{"formula": "LaTaO₄", "sg": "I4₁/a, no. 88", "case": "at 1.5 GPa", "xc": "DFT (PBEsol)", "lowest optical-branch frequency at the BZ center (negative for an imaginary mode) [cm⁻¹]": 55.68, "mean electronic dielectric constant ε_∞": 4.603, "n_∞ (orientational average)": 2.146, "linear birefringence (e-ray index minus o-ray index)": -0.035, "lab value": "LaTaO4 (monoclinic P21/c) at ambient pressure: electronic permittivity 4.63 (ceramic, 300 K, infrared reflectivity fit)"}
{"formula": "AsGaO₂S", "sg": "P4mm, no. 99", "xc": "r²SCAN+rVV10", "cell volume per atom [Å3/atom]": 14.1}
{"formula": "Fr₂AgGaF₆", "sg": "Fm-3m, no. 225", "case": "-1.5% biaxial strain in the (111) plane", "xc": "HSE03", "remark": "without LO-TO splitting", "maximum zone-center phonon frequency (no LO-TO splitting) [cm⁻¹]": 502}
{"formula": "BaPtGa3", "sg": "I4mm", "xc": "DFT (PBEsol)", "C33 [GPa]": 116.7, "C44 [GPa]": 37.47, "polarization-averaged intraband plasma energy [eV]": 5.029, "Drude plasma frequency for light polarized in the basal plane [eV]": 5.478, "ħω_p,c [eV]": 3.980, "mean ρ_0 × λ over crystal directions [10⁻¹⁶ Ω m²]": 13.10}